{"formula": "UNi2P2", "sg": "P4/nmm", "xc": "LDA+SOC", "magnetic moment per atom [μ_B/atom]": 0.28}
{"formula": "orthorhombic BiSbO4 (bismuth antimonate)", "sg": "Cmmm, No. 65", "xc": "optPBE-vdW", "strong-absorption edge at α = 10 × 10⁴ cm⁻¹ [eV]": 2.038, "power reflection coefficient at 589 nm [%]": 30.51, "refractive index at 589 nm": 3.328, "imaginary part of the refractive index at 589 nm": 0.653, "refractive index at 193 nm": 2.465, "imaginary part of the refractive index at 193 nm": 1.843}
{"formula": "orthorhombic CdMg3KP3", "sg": "Pmm2, No. 25", "xc": "DFT-LDA", "calculated electronic band gap [eV]": 1.01}
{"formula": "trigonal MnScCsI6", "sg": "P312, No. 149", "case": "(0001) plane strained biaxially by +1.5%", "xc": "MGGAC", "magnetic moment per atom [μ_B/atom]": 0.56}
{"formula": "tetragonal Cu4CaSb2", "sg": "P4_2/mnm, No. 136", "xc": "r2SCAN meta-GGA", "density of states within about 0.4 eV of the Fermi energy [states/eV per atom]": 0.249}
{"formula": "orthorhombic BiTl2IrO8", "sg": "Cmmm, No. 65", "xc": "SCAN+rVV10", "magnetic moment per atom [μ_B/atom]": 0.16}
{"formula": "monoclinic TiZrSc6O2", "sg": "Cm, No. 8", "xc": "GGA-PBEsol", "incompressibility [GPa]": 92}
{"formula": "triclinic InAlCs2C4O12", "sg": "P-1, No. 2", "xc": "HSE06 hybrid DFT", "ρ [g/cm^3]": 3.765, "average nearest-neighbour interatomic distance [angstrom]": 1.526, "a-axis lattice constant [angstrom]": 4.848, "cell length b [angstrom]": 7.457, "cell parameter along the c axis [angstrom]": 8.495, "mean distance between the indium site and the 6 closest atoms [angstrom]": 2.142}
{"formula": "tetragonal Sc4As2PSe", "sg": "P4/mmm, No. 123", "xc": "r2SCAN meta-GGA", "volume [A^3/atom]": 20.0}
{"formula": "trigonal Zn6TeS5", "sg": "P31m, No. 157", "xc": "DFT-LDA", "directional harmonic mean hole mass ⟨1/mh*⟩⁻¹ [m_e]": 0.396, "Voigt–Reuss–Hill shear modulus [GPa]": 30.75, "Young's modulus (Voigt–Reuss–Hill average) [GPa]": 81.45, "elastic tensor component C11 [GPa]": 120.7, "elastic tensor component C12 [GPa]": 59.94}
{"formula": "tetragonal Al5Ti4Ru", "sg": "P4/mmm, No. 123", "xc": "PET-MAD-S 1.6 (machine-learned potential)", "remark": "without LO-TO splitting", "highest optical phonon frequency at Γ [cm⁻¹]": 340}
{"formula": "tetragonal ordered Cd0.2Hg0.8Se", "sg": "I-4, No. 82", "case": "(001) plane strained biaxially by -4.5%", "xc": "r2SCAN meta-GGA", "ε⊥ (normal to the (001) plane) [%]": 6.549}
{"formula": "ordered W0.5Mo0.5Te2", "case": "freestanding sheet", "xc": "r2SCAN meta-GGA", "calculated electronic band gap [eV]": 0.00}
{"formula": "tetragonal CuCo2CrN", "sg": "P4/mmm, No. 123", "xc": "GGA-PBEsol", "ρ [g/cm^3]": 8.048, "average nearest-neighbour interatomic distance [angstrom]": 2.005, "a-axis lattice constant [angstrom]": 3.694, "cell parameter along the c axis [angstrom]": 3.741, "mean distance between the copper site and the 12 closest atoms [angstrom]": 2.623}
{"formula": "tetragonal Pt8Sc2P", "sg": "P4/mmm, No. 123", "xc": "DFT-LDA", "density of states within about 0.4 eV of the Fermi energy [states/eV per atom]": 0.389}
{"formula": "monoclinic C4H8N2O3", "sg": "P2_1, No. 4", "case": "at a pressure of 3 GPa", "xc": "HSE06+D3", "longest O–X distance (X = first-shell neighbor) [angstrom]": 1.260, "volume change [%]": -9.658}
{"formula": "ZrS", "sg": "P4/nmm", "case": "-1% uniaxial strain along [100]", "xc": "HSE06 hybrid DFT", "calculated electronic band gap [eV]": 0.00, "lab value": "unstrained ZrS (NaCl type, Fm-3m): band gap 0 eV (a metal, no gap)"}
{"formula": "tetragonal Ga2Cu6Ca", "sg": "P4/mmm, No. 123", "case": "same cell size and shape as CaCu6Si2", "xc": "PET-OMAD-S (machine-learned potential)", "incompressibility [GPa]": 122}
{"formula": "rhombohedral H4GeNCl3", "sg": "R3, No. 146", "xc": "DFT-LDA", "remark": "doubtful: it relaxed to a cell whose proportions differ from the given one's by over 8%", "volume [A^3/atom]": 15.0}
{"formula": "rhombohedral GaCrB2O6", "sg": "R-3, No. 148", "case": "↑↑↓ spin order", "xc": "TASK", "magnetic moment per atom [μ_B/atom]": 0.10}
{"formula": "rhombohedral AuNiRh2Mg4", "sg": "R-3m, No. 166", "xc": "DFT-LDA", "remark": "doubtful: it includes the strain energy of another functional's geometry", "ΔEf [eV/atom]": -0.44}
{"formula": "Co7Ag", "sg": "Fmm2", "case": "+1% biaxial strain in the (001) plane", "xc": "GGA-PBEsol", "density of states within about 0.2 eV of the Fermi energy [states/eV per atom]": 0.964, "spin polarisation of the electronic states near the Fermi level [%]": -67.55, "maximum local spin moment [μB]": 1.631, "strain energy Es [meV per atom]": 2.528, "average in-plane stress (tensile positive) [GPa]": 3.642}
{"formula": "tetragonal InMn2Ta", "sg": "P4/mmm, No. 123", "case": "FM state", "xc": "WC", "density of states within about 0.4 eV of the Fermi energy [states/eV per atom]": 0.926, "spin polarisation of the electronic states near the Fermi level [%]": -37.39, "maximum local spin moment [μB]": 1.392}
{"formula": "monoclinic C8H18N2O4", "sg": "C2/m, No. 12", "case": "at a pressure of 4 GPa", "xc": "HSE06+D3(BJ)", "volume [A^3/atom]": 6.9, "lab value": "C8H18N2O4 (C2/m) at ambient pressure: volume 8.38 Å³/atom (298 K, diffraction)"}